polar orthorhombic (space group No. 29) Hf<sub>0.5</sub>Zr<sub>0.5</sub>O<sub>2</sub> co-substituted with Y (6.25% of cation sites) and Ga (6.25% of cation sites) plus compensating O-site vacancies (3.12% of O sites), zero stress, one Hf<sub>14</sub>Zr<sub>14</sub>Y<sub>2</sub>Ga<sub>2</sub>O<sub>62</sub> special quasirandom structure (SQS)
functional: HSE06
remark: not checked against measurements
unit-cell parameter a: 5.260 Å
b-axis lattice parameter: 5.053 Å
c lattice parameter: 5.101 Å

wurtzite ZnO alloyed with Cd at 25% of the cation sites, zero stress, one Zn<sub>36</sub>Cd<sub>12</sub>O<sub>48</sub> special quasirandom structure (SQS)
functional: HSE06
remark: not checked against measurements
unit-cell parameter a: 3.341 Å
c lattice parameter: 5.336 Å

AlN:Sc (8.33 cat%), layered hexagonal structure with the layers fixed flat, in-plane cell vectors of the wurtzite phase's (0001) plane scaled by +2% biaxial strain, one special quasi-random Al<sub>44</sub>Sc<sub>4</sub>N<sub>48</sub> cell
functional: r²SCAN+rVV10
remark: not checked against measurements
unit-cell parameter a: 3.205 Å
c lattice parameter: 4.320 Å

rutile TiO<sub>2</sub>, (110) film strained 25% of the way to the lattice of SnO2, space group Imma, the ideal rutile cell's axes a ≤ b
functional: r²SCAN+rVV10
remark: not checked against measurements; its symmetry isn't settled
cell parameter a: 4.584 Å
unit cell parameter b: 4.584 Å
unit cell parameter c: 3.013 Å
volume per f.u.: 31.65 Å3
maximum angular distortion of the unit cell from 90°: 1.0 °

wurtzite AlN:Mg,Hf (25 cation% Mg, 25 cation% Hf, substituted only in every second basal plane), Al<sub>24</sub>Mg<sub>12</sub>Hf<sub>12</sub>N<sub>48</sub> supercell, cell shape and volume relaxed to zero stress
functional: PBEsol
remark: not checked against measurements
unit-cell parameter a: 3.300 Å
c lattice parameter: 5.134 Å

wurtzite AlN with Ca on 8.33% of the cation sites and Hf on 8.33% of the cation sites, (0001) film at +3% biaxial strain, one quasi-random Al40Ca4Hf4N48 cell
functional: r2SCAN
remark: not checked against measurements
unit-cell parameter a: 3.303 Å
c lattice parameter: 4.923 Å

wurtzite GaN alloyed with Gd at 4.17% of the cation sites, zero stress, one Ga<sub>46</sub>Gd<sub>2</sub>N<sub>48</sub> special quasirandom structure (SQS)
functional: r²SCAN+rVV10
remark: not checked against measurements
unit-cell parameter a: 3.204 Å
c lattice parameter: 5.204 Å

polar orthorhombic Hf<sub>0.5</sub>Zr<sub>0.5</sub>O<sub>2</sub> with Ce substituting for 6.25% of the cations, (111) film, +2% epitaxial strain, one Hf<sub>15</sub>Zr<sub>15</sub>Ce<sub>2</sub>O<sub>64</sub> SQS supercell
functional: r2SCAN
remark: not checked against measurements
unit-cell parameter a: 5.333 Å
b-axis lattice parameter: 5.125 Å
c lattice parameter: 5.140 Å

RhTe (P63/mmc)
functional: r2SCAN
a-axis lattice constant: 4.0216 Å
unit-cell parameter c: 5.7077 Å
observed: a = 3.99, c = 5.66 Å (diffraction)

perovskite GdAlO3, stress-free, space group Pnma, pseudocubic axes a ≤ b ≤ c
functional: r²SCAN+rVV10
cell parameter a: 3.703 Å
unit cell parameter b: 3.712 Å
unit cell parameter c: 3.712 Å
volume per f.u.: 51.02 Å3

CsCl-type LuMg
functional: RPBE
a-axis lattice constant: 3.772 Å
observed: a = 3.727 Å (CsCl type, 298 K)

wurtzite ZnO co-doped with Li (25% of cation sites) and Sc (25% of cation sites), zero stress, one Zn<sub>24</sub>Li<sub>12</sub>Sc<sub>12</sub>O<sub>48</sub> special quasirandom structure (SQS)
functional: r2SCAN
remark: not checked against measurements
unit-cell parameter a: 3.382 Å
c lattice parameter: 4.746 Å

scandium-doped Hf<sub>0.5</sub>Zr<sub>0.5</sub>O<sub>2</sub> in the polar Pca2_1 phase, Sc on 6.25% of cation sites with compensating V_O on 1.56% of O sites, (001) film, -2% epitaxial strain, one Hf<sub>15</sub>Zr<sub>15</sub>Sc<sub>2</sub>O<sub>63</sub> SQS supercell
functional: PBEsol
remark: not checked against measurements
unit-cell parameter a: 5.128 Å
b-axis lattice parameter: 4.933 Å
c lattice parameter: 5.136 Å

wurtzite GaN alloyed with Y at 16.7% of the cation sites, (0001) film, 0% epitaxial strain, one Ga<sub>40</sub>Y<sub>8</sub>N<sub>48</sub> SQS supercell
functional: PBEsol
remark: not checked against measurements
unit-cell parameter a: 3.287 Å
c lattice parameter: 5.250 Å

anatase phase of TiO<sub>2</sub>, (001) thin film, -3% in-plane biaxial strain, I41/amd, ideal anatase cell setting with a ≤ b
functional: PBEsol
remark: not checked against measurements
cell parameter a: 3.657 Å
unit cell parameter b: 3.657 Å
unit cell parameter c: 10.039 Å
volume per f.u.: 33.56 Å3

zincblende ZnO with 25% Ca cation substitution, zero stress, one Zn<sub>36</sub>Ca<sub>12</sub>O<sub>48</sub> special quasirandom structure (SQS)
functional: PBEsol
remark: not checked against measurements
unit-cell parameter a: 4.688 Å